Simulation summary

| Crystal | Space group | Method | Result | measured |
|---|---|---|---|---|
| Y$_2$NiGa$_3$ | Pmm2 | r2SCAN | interband ε2 (0.5 eV) 59; interband ε2 (0.75 eV) 35; interband ε2 (1 eV) 25; interband ε2 (1.25 eV) 18; interband ε2 (1.5 eV) 23; interband ε2 (2 eV) 14 | - |
| C$_8$H$_{10}$N$_8$O$_2$ | P2$_1$/c | r2SCAN+rVV10 | mean Bader charge (C) 0.26 e; mean Bader charge (H) 0.40 e; mean Bader charge (O) -1.27 e; mean Bader charge (N) -0.45 e | - |
| Na$_3$GaCr$_3$O$_8$ | R$\bar{3}$m | HSE06 | calculated least direct gap 0.83 eV | - |
| Y3Ru2Pt | P4/mmm | r2SCAN | states at the Fermi level 0.37 per eV per atom | - |
| NiPd2Ga8 | C2/m | r2SCAN | plasma frequency 5.65 eV; rms Fermi velocity 8.48 ×10⁵ m/s; resistivity times mean free path 13.8 ×10⁻¹⁶ Ω m²; lowest plasma frequency 5.27 eV; highest plasma frequency 6.09 eV; resistivity times mean free path along best axis 12.4 ×10⁻¹⁶ Ω m² | - |
| La$_4$Ni$_3$Ga | Pmm2 | r2SCAN | shear modulus 10.3 GPa; Young's modulus 28.8 GPa; Poisson ratio 0.40; density 6.87 g/cm³; hydrostatic bulk modulus 48.2 GPa; universal anisotropy index 4.1 | - |
| Ca2PtZn | P21/m | r2SCAN | nearest neighbours (Pt–Zn) 2.54 Å; nearest neighbours (Ca–Pt) 3.03 Å; nearest neighbours (Ca–Zn) 3.03 Å | - |
| RbHgZnF6 | C2/m | r2SCAN | mean Bader basin volume (Rb) 29.9 Å³; mean Bader basin volume (Hg) 16.8 Å³; mean Bader basin volume (Zn) 7.8 Å³; mean Bader basin volume (F) 15.6 Å³ | - |
| Sr$_2$Au$_4$GeSb$_3$ | P$\bar{4}$m2 | r2SCAN+rVV10 | colour CIELAB (L*) 75; colour CIELAB (a*) -4; colour CIELAB (b*) 3; colour CIELAB (C*) 4 | - |
| GaMoF$_6$ | R$\bar{3}$ | HSE06 | sizes of the largest moments within atomic spheres (Mo) 1.78 μB | - |
| Ca$_2$MnPd$_9$ | P4/mmm | r2SCAN | magnetisation 0.31 T; spin polarisation at Fermi level -23 % | - |
| columbite-type tin dioxide | - | r2SCAN | bulk modulus 200 GPa | bulk modulus = 199 GPa (powder, X-ray diffraction in a diamond anvil cell) |
| Ba2AlSbTe5 | Cmc21 | HSE06 | calculated least direct gap 1.91 eV; calculated band gap with spin-orbit coupling 1.37 eV; calculated least direct gap with spin-orbit coupling 1.67 eV | - |
| Ba2NiTeO6 | R-3m | HSE06 | calculated band gap 4.30 eV | - |
| Ba$_2$RuIrO$_6$ | R$\bar{3}$m | r2SCAN | distance to the next valence band of its spin 0.04 eV | - |
| SrSb$_2$ | P2$_1$/m | r2SCAN+rVV10 | elastic constant (C11) 65.8 GPa; elastic constant (C12) 29.4 GPa; elastic constant (C13) 19.1 GPa; elastic constant (C22) 82.8 GPa; elastic constant (C23) 27.6 GPa; elastic constant (C33) 49.3 GPa | - |
| Cs$_2$HgZn$_2$Cl$_6$ | P$\bar{1}$ | r2SCAN+rVV10 | energy of formation -1.61 eV per atom | - |
| KHoBeF6 | P21/m | r2SCAN | energy of formation -3.92 eV per atom | - |
| C$_{14}$H$_{13}$F$_3$O$_5$ | P$\bar{1}$ | r2SCAN+rVV10 | mean Bader basin volume (C) 8.1 Å³; mean Bader basin volume (H) 6.1 Å³; mean Bader basin volume (O) 14.7 Å³; mean Bader basin volume (F) 15.1 Å³ | - |
| CaMgGe2O6 | C2/c | r2SCAN | electron mass (at 7° from c) 0.39 m_e; electron mass (at 7° from the normal to the bc plane) 0.41 m_e; electron mass (along b) 0.44 m_e | - |
| NdCo2Al8 | Pbam, #55 | r2SCAN | elastic constant (C11) 208 GPa; elastic constant (C12) 59.4 GPa; elastic constant (C13) 66.0 GPa; elastic constant (C22) 188 GPa; elastic constant (C23) 74.9 GPa; elastic constant (C33) 211 GPa | - |
| CaYSe2F | P4/nmm | r2SCAN | distance to the next valence band 0.00 eV | - |
| NiIr2Se5 | Cmcm | HSE06 | sizes of the largest moments within atomic spheres (Ni) 0.93 μB; sizes of the largest moments within atomic spheres (Ir) 0.10 μB | - |
| RhIn$_6$Bi$_2$ | P$\bar{6}$2m | r2SCAN+rVV10 | electrons per atom (filled shells, Rh 4d) 8.5; band centre from the Fermi level (filled shells, Rh 4d) -2.47 eV; electrons per atom (filled shells, In 5s) 1.3; band centre from the Fermi level (filled shells, In 5s) -4.94 eV; electrons per atom (filled shells, In 5p) 1.7; electrons per atom (filled shells, Bi 6s) 1.7 | - |